DFT results

MACE-MPA-0+D3(BJ) (machine-learned potential) run on HfTiN2Br2 (P2/m) finished: arithmetic mean of the Voigt and Reuss shear moduli = 17.79 GPa, Hill-averaged Young's modulus = 48.19 GPa, highest Γ-point phonon frequency of the simulation cell = 639.7 cm⁻¹, energy relative to the composition-weighted average of TiNBr and HfNBr in their R-3m forms = 3.188 meV/atom, ν_VRH = 0.354
PET-MAD-S 1.6 (machine-learned potential) run on LiNbO2 (P63/mmc) finished: V/N = 10 Å3/atom [experiment: volume 9.66 Å³/atom (diffraction)]
HSE run on Sr2PbO4-type dicadmium stannate, +1.2% biaxial strain in the (100) plane (remark: without LO-TO splitting) finished: top zone-centre optical mode = 622 cm⁻¹
LDA run on Na2CsNbO4 (I-42m), -3% biaxial strain in the (001) plane finished: V/N = 16 Å3/atom